Computed values

## Nb2Co3Ga2 (R3m)
r2SCAN results
enthalpy of formation: -0.29 eV atom⁻¹

## Pd₂KO₃ (R-3m, no. 166)
r2SCAN+rVV10 results
enthalpy of formation: -0.94 eV atom⁻¹

## Ni₂Ta₂SiP (Pmc2₁, no. 26)
PBE results
enthalpy of formation: -0.74 eV atom⁻¹

## Re₃SrNaO₁₂ (P6₃/m, no. 176)
HSE06 results
enthalpy of formation: -1.95 eV atom⁻¹

## zircon-type CrTmO₄
r2SCAN+U results
enthalpy of formation: -2.83 eV atom⁻¹

## BeBaSi₂O₆ (P2₁, no. 4)
r2SCAN results
enthalpy of formation: -3.14 eV atom⁻¹

## IrCo₃ (P6₃/mmc, no. 194)
r2SCAN results
enthalpy of formation: 0.02 eV atom⁻¹

## CrLaOS₂ (Pnma, no. 62)
r2SCAN results
enthalpy of formation: -2.29 eV atom⁻¹

## Zr₂Hf₃N₆ (C2/m, no. 12)
r2SCAN results
enthalpy of formation: -1.86 eV atom⁻¹

## InPd₉ (Amm2, no. 38)
PBE results
enthalpy of formation: -0.16 eV atom⁻¹
lab value: Pd0.9In0.1 (alloy, Fm-3m): formation enthalpy -22.61 kJ/mol (320 K, liquid-tin solution calorimetry)

## CsCl-type rhodium aluminide
r2SCAN results
enthalpy of formation: -1.17 eV atom⁻¹
lab value: formation enthalpy -212.7 kJ/mol (powder, direct synthesis calorimetry)

## GaNaTe₂ (I-42d, no. 122)
HSEsol results
enthalpy of formation: -0.68 eV atom⁻¹

## UNpFeB6 (Pbam)
r2SCAN results
enthalpy of formation: -0.51 eV atom⁻¹

## MnCaI₄ (C2/m, no. 12)
r2SCAN+rVV10 results
enthalpy of formation: -1.31 eV atom⁻¹

## MnBr2 (P-1)
r2SCAN+U+rVV10 results
enthalpy of formation: -1.24 eV atom⁻¹
lab value: MnBr2 (P-3m1): formation enthalpy -92 kcal/mol (298 K, from Mn(s) and liquid Br2, evaluated from literature data)

## PbBiSe2Br (C2/m)
r2SCAN+rVV10 results
enthalpy of formation: -0.64 eV atom⁻¹

## Bi₂Ca₂Sr (P-3m1, no. 164)
r2SCANh results
enthalpy of formation: -1.14 eV atom⁻¹

## cobalt oxyfluoride (CoOF) (Pmmn, no. 59)
r2SCAN+U+rVV10 results
enthalpy of formation: -1.51 eV atom⁻¹

## Cs₂H₂S₃O₁₁ (C2, no. 5)
r2SCAN+rVV10 results
enthalpy of formation: -1.59 eV atom⁻¹

## HoLuS3 (R32)
r2SCAN+rVV10 results
enthalpy of formation: -2.37 eV atom⁻¹

## Hf2FeNi (Fm-3m), no spin
r2SCAN results
enthalpy of formation: -0.22 eV atom⁻¹

## Fe3IrP8 (P2/m)
r2SCAN results
enthalpy of formation: -0.48 eV atom⁻¹

## TaON (Pca21)
r2SCAN results
enthalpy of formation: -2.12 eV atom⁻¹

## CaLu2O2F4 (I4/mmm)
HSE06 results
enthalpy of formation: -3.98 eV atom⁻¹

## Ba2BiSbO6 (R-3)
HSE06 results
enthalpy of formation: -2.04 eV atom⁻¹

## MoAlLi₂O₄ (Cmc2₁, no. 36)
r2SCAN+U results
enthalpy of formation: -2.49 eV atom⁻¹

## CoMnNa₂P₂ (P4/nmm, no. 129)
r2SCAN results
enthalpy of formation: -0.59 eV atom⁻¹

## CuSr₂K₂O₂F₄ (I4/mmm, no. 139)
r2SCAN results
enthalpy of formation: -2.85 eV atom⁻¹

## VCrMn₂O₈ (Immm, no. 71)
r2SCAN+U results
enthalpy of formation: -2.07 eV atom⁻¹

## VReB2 (I41md)
PBE results
enthalpy of formation: -0.58 eV atom⁻¹

## PbZrF6 (Cmme)
PBE results
enthalpy of formation: -3.24 eV atom⁻¹

## Pa₂RaO₆ (P4/mmm, no. 123)
r2SCAN results
enthalpy of formation: -3.71 eV atom⁻¹